First-principles data

Experimentally, CaGa2O4 (Pna21) has a volume of 12.69 Å³/atom (diffraction). BLYP predicts that calcium gallate [Pna2_1, No. 33] has a V/N of 14 Å3/atom.

Experimentally, RhGe (Pnma) has a = 5.7, b = 3.25, c = 6.48 Å (diffraction, on the paper's own axes). OFR2 gives MnP-type rhodium germanide a cell parameter a of 5.634 Å, a cell parameter along the b axis of 3.318 Å and a c-axis length of 6.389 Å.

mTASK gives rhombohedral antimony tritelluride [R-3m, No. 166] (geometry optimized at the r²SCAN+rVV10 level) a calculated min. direct gap of 0.46 eV.

PBE predicts that GaTb4SbS9 [Aea2, No. 41] has an enthalpy of formation of -1.6 eV/atom.

In experiments on Co3V (P63/mmc), a = 5.032, c = 12.27 Å (diffraction). vdW-DF2 gives Co3V [P6_3/mmc, No. 194] a cell parameter a of 5.081 Å and a c-axis length of 12.378 Å.

Experimentally, KIO4 (I41/a) has a static permittivity of 5.09 (scheelite structure, polycrystal, 298 K). revPBE predicts that potassium periodate [I4_1/a, No. 88] has a static relative permittivity of 8.

Experiment gives Y3Al5O12 (Ia-3d) a shear modulus of 115.7 GPa (ceramic), a Young's modulus of 300 GPa (ceramic), a Poisson's ratio of 0.25 (single crystal, 295 K, from measured single-crystal elastic constants), a C11 of 334 GPa (single crystal, 298 K) and a C12 of 111 GPa (single crystal). LAK predicts that YAG (Y3Al5O12) [Ia-3d] has a shear modulus of a randomly oriented polycrystal of 115 GPa, a Young's modulus of a randomly oriented polycrystal of 285 GPa, an orientation-averaged Poisson's ratio of 0.245, a stiffness matrix element C11 of 336 GPa, a stiffness matrix element C12 of 111 GPa and a stiffness matrix element C13 of 111 GPa.

PBE predicts that CrB-type PtZr has a cell parameter a of 3.451 Å, a cell parameter along the b axis of 10.413 Å and a c-axis length of 4.312 Å.

rev-vdW-DF2 gives CuBa2TeO6 [C2/m, No. 12] a spin moment per Cu atom of 0.52 μ_B.

When Hg3Bi2S2Cl8 (C2/m) is measured, the optical gap is 3.26 eV (at an unstated temperature, by optical measurement). G0W0@r²SCAN predicts that Hg3Bi2S2Cl8 [C2/m, No. 12] (geometry optimized at the r²SCAN+rVV10 level) has a calculated min. direct gap of 4.75 eV.

PBEsol predicts that dolerophanite (copper oxysulfate) has a calculated bandgap energy of 0.2 eV.

Experimentally, CuInTe2 (I-42d) has a Young's modulus of 64 GPa (chalcopyrite, ultrasound) and a Poisson's ratio of 0.313. LAK gives chalcopyrite copper indium telluride a shear modulus of a randomly oriented polycrystal of 21.2 GPa, a Young's modulus of a randomly oriented polycrystal of 54.7 GPa, an orientation-averaged Poisson's ratio of 0.289, a stiffness matrix element C11 of 60.0 GPa, a stiffness matrix element C12 of 34.0 GPa and a stiffness matrix element C13 of 34.3 GPa.

HSE06 predicts that CeNiC2 [Amm2] has an enthalpy of formation of -0.3 eV/atom.

In experiments on Ba2GdNbO6 (I4/m), a = 5.999, c = 8.52 Å (diffraction). HSEsol gives barium gadolinium niobate [I4/m, No. 87] a cell parameter a of 5.927 Å and a c-axis length of 8.481 Å.

HSE06 predicts that BaSm2ZnO5 [Pnma] (remark: of the electrons alone, at long wavelengths) has an index of refraction (n) of 2.02 and a birefringence of 0.0236.

Experimentally, ZrO2 (P21/c) has a bulk modulus of 187 GPa (single crystal, average of single-crystal elastic constants from Brillouin scattering). PET-OMat, Reuss's bound at 300 K, on a structure that the potential relaxed and DFT didn't gives monoclinic ZrO2 [P21/c] a bulk modulus of 183 GPa.